Calculations on cubic Sc3SnO [Pm-3m, No. 221] with r²SCAN+rVV10 yield a ΔEf of -1.7 eV per atom.

Calculations on monoclinic copper chromium thiophosphate [P21/c, No. 14] with r²SCAN+rVV10 yield a bulk modulus of 38 GPa.

When Bi2TeSe2 (R-3m) is measured, the volume is 29.43 Å³/atom (diffraction). Calculations on skippenite (Bi2TeSe2) [R-3m] with optB86b-vdW yield an average volume per atom of 31 Å^3/atom.

Calculations on interstitial N in Y3HfGa12 [P4/mmm] with r²SCAN yield a binding energy Eb of one inserted N atom of -0.11 eV, a volume change on inserting one N atom of 13.9 Å3 and a change in total magnetic moment of the cell on adding one N atom of 0.00 Bohr magnetons.

Calculations on a (010)-oriented surface of triclinic bismuth(III) azide [P-1, No. 2] with r²SCAN+rVV10 yield an electron affinity at the semilocal level of 4.79 eV and a semilocal ionisation potential IP = E_vac − EV of 7.23 eV.

Calculations on orthorhombic ordered ScSe0.75S0.25 [Cmmm, No. 65] with r²SCAN yield an average volume per atom of 20 Å^3/atom.

Calculations on monoclinic In2ZrSe3 [P21/m, No. 11] with evGW0 yield a computed energy gap of 0.6 eV.

With r²SCAN+rVV10, we obtain for monoclinic Ag16Hg8CrSn7Se32 [Cm, No. 8] a ΔEf of -0.3 eV per atom.

Calculations on monoclinic Cu2MgIn2S5 [Cm, No. 8] with derived from HSE06, and from the study of doping limits (r²SCAN+rVV10, against HSE06's band edges) yield a width of the Fermi-level window between the doping limits of 0.76 eV.

With HSE06, we obtain for triclinic (NO2)8Au(AsF6)7F6 [P-1, No. 2] a computed energy gap of 4.7 eV.

With r²SCAN, with faces that a learned potential relaxed and DFT didn't, we obtain for monoclinic NaCo3O6 [C2/m, No. 12] a formation energy of a 5 nm nanoparticle from MLIP-relaxed slabs (no DFT relaxation) of -1.257 eV per atom.

As measured, HfO2 (monoclinic, P21/c) has a band gap of 5.8 eV. Calculations on monoclinic HfO2 [P21/c] (no spin) with r²SCAN+rVV10 yield a computed energy gap of 4.6 eV.

With an optimally tuned hybrid (PBE-based), we obtain for Ba4Hf3O10 [I4/mmm] a tuned SR EXX fraction of 25.2 % and a spread of the Wannier function used for tuning of 1.55 Å².

With r²SCAN, we obtain for YNiGa4 [Cmcm] a rigidity modulus of 53 GPa and a tensile modulus of 134 GPa.

With r²SCAN, we obtain for orthorhombic Ca4Zn3Al [Pmm2, No. 25] a magnetization M of 0.0 μ_B/atom.

Calculations on Nb20Ge14C [P-31m] with r²SCAN yield a ΔEf of -0.5 eV per atom.

Calculations on a (11-20)-oriented surface of rhombohedral Zr2FeNiSb2 [R3m, No. 160] (nonmagnetic calculation) with r²SCAN yield a γ_surf of 1.8 J/m².

With r²SCAN, we obtain for monoclinic VW23Rh48 [Pm, No. 6] a bulk modulus of 309 GPa.

With PBEsol, we obtain for tetragonal V7Sn [I4/mmm, No. 139] a bulk modulus of 184 GPa.

Calculations on Cl at an interstitial site in hexagonal Al7C3N3 [P63mc, No. 186] with r²SCAN (remark: with the framework broken) yield a binding energy Eb of one inserted Cl atom of -2.47 eV.

Calculations on Mg3HgTe4 [I-42m] with r²SCAN+rVV10 yield a crystallographic density Dx of 4.81 g/cc, a formation energy ΔEcp relative to the most competing phases of 10 meV per atom and a cohesive energy of the solid of 2.81 eV per atom.

With r²SCAN, we obtain for La6Ir2Ag [P-31m] a crystallographic density Dx of 6.80 g/cc, a formation energy ΔEcp relative to the most competing phases of 77 meV per atom, a cohesive energy of the solid of 4.97 eV per atom and an electronic DOS g(EF) of 0.99 per eV per atom.

With r²SCAN, we obtain for rhombohedral MoCr7 [R-3m, No. 166] a magnetization M of 0.0 μ_B/atom.

With r²SCAN, we obtain for a (11-1)-oriented surface of monoclinic LiBa4CaSi8B4O28 [Cm, No. 8] a γ_surf of 0.9 J/m².

Calculations on rhombohedral Zr35Ti36CoAl36 [R-3m, No. 166] with r²SCAN yield a computed energy gap of 0.0 eV.

With HSE06, we obtain for orthorhombic In5As3Se3 [Pmm2, No. 25] a computed smallest direct gap of 0.87 eV and a computed SOC-corrected band gap of 0.85 eV.

With r²SCAN, we obtain for tetragonal ZnIn2SnP4 [I-42m, No. 121] a Wulff shape elongation of 1.05, a flatness of the equilibrium crystal shape of 1, a fractional area of the dominant set of symmetry-equivalent faces on the Wulff polyhedron of 47 %, an area-averaged γ of the equilibrium crystal shape (ECS) of 0.79 J/m², a formation energy of a 5 nm nanoparticle of -0.164 eV per atom and a sphericity of the Wulff shape of 0.94.

Calculations on wurtzite-stannite copper cadmium tin selenide with r²SCAN yield a bulk modulus of 60 GPa.

Calculations on HgIn4Te2Se [P2/m] with r²SCAN+rVV10 (remark: 57% if the elements aren't told apart) yield a fractional area of the dominant set of symmetry-equivalent faces on the Wulff polyhedron of 39 %.

When Zn2As2O7 (C2/c) is measured, the volume is 12.13 Å³/atom (240 K, diffraction). Calculations on Zn2As2O7 [C2/m] with r²SCAN+rVV10 yield an average volume per atom of 12 Å^3/atom.

Calculations on orthorhombic Pd2Tl [Pnma, No. 62] with r²SCAN yield a crystallographic density Dx of 13.27 g/cc, a formation energy ΔEcp relative to the most competing phases of 23 meV per atom, a cohesive energy of the solid of 3.66 eV per atom and an electronic DOS g(EF) of 0.42 per eV per atom.

With r²SCAN, we obtain for tetragonal Ta2WSn [P42/mmc, No. 131] a crystallographic density Dx of 15.51 g/cc, a formation energy ΔEcp relative to the most competing phases of 86 meV per atom, a cohesive energy of the solid of 6.79 eV per atom and an electronic DOS g(EF) of 0.30 per eV per atom.